At the r²SCAN+rVV10 level, the (331) surface of TiNiAs in F-43m (no spin) shows a surface energy γ of 1.52 J/m².

According to PBE, the (001) surface of YZrTe in P4/nmm has a surface energy γ of 1.11 J/m².

According to r²SCAN+rVV10, NP-LaPtSn has a magnetic moment of 0.00 μB/atom.

At the HSE06 level, HgIn2Se4 in I-4 shows a computed min. direct gap of 1.47 eV. In experiments on HgIn2Se4 (I-4), the band gap is 1.45 eV.

According to HSE (32% exact exchange) with Kumagai-Oba charge correction, tin-doped Al28Ga20N48 subjected to +1% strain has a (+1/−1) charge transition level (CTL) depth of 0.304 eV, an effective correlation energy U of -0.215 eV and an energy for optical ionization of 1.79 eV.

At the VASP (PBEsol with hybrid band edges) level, 10^15 cm⁻³ Zn-doped CuI from growth at 200 °C and anion share 0.85 shows a decimal logarithm of the hole number density per cubic centimetre of 18.79, an acceptor level EA of 0.150 eV and a log10(compensating charge concentration [cm^-3]) of 16.29.

At the r2SCAN level, Rh2TiTe4 in C2/m, no. 12 shows a ΔHf of -0.58 eV atom⁻¹.

According to r²SCAN+rVV10, ZrPdBi in F-43m, no. 216 has a ΔHf of -0.48 eV atom⁻¹.

According to learned potential, on a structure that it relaxed and DFT didn't, the (001) surface of TaW3B4 in Amm2, no. 38 has a ΔE_ads of H* (MLFF energy, MLFF-optimised geometry) of -0.23 eV, an OH adsorption energy from relaxation with a machine-learned potential of -0.58 eV and a difference in adsorption energies (H minus OH) from geometry optimisation with a machine-learned force field of 0.35 eV.

According to HSE06, technetium dioxide (TcO2) in P4_2/mnm, no. 136 has a computed bandgap of 1.10 eV.

At the r2SCAN level, BaLaF5 in R-3m, no. 166 shows a magnetic moment of 0.00 μB/atom.

At the r2SCAN level, A15 Nb3Ga in Pm-3n shows a volume per atom of 17.2 A^3/atom. When it is measured, the volume is 17.21 Å³/atom (diffraction).

According to r2SCAN, LaPtP in I4_1md, no. 109 has a volume per atom of 21.2 A^3/atom.

At the r2SCAN level, the point defect O_i in HfCoSn in P-62m, no. 189 shows a binding energy of a single interstitial O atom of 3.97 eV, a lattice volume expansion due to a single oxygen interstitial of 6.5 Å^3 and a change in total magnetic moment of the cell on adding one O atom of 0.21 μB.

At the r2SCAN level, K2LiYF6 in Fm-3m, no. 225 shows a ΔHf of -3.59 eV atom⁻¹.

At the VASP (r²SCAN) level, GaP with 4×10¹⁶ cm⁻³ Mg at −0.4% strain shows an EB of 47.6 meV, a r_rms of 2.42 nm and a temperature of free-carrier freeze-out of 140 K.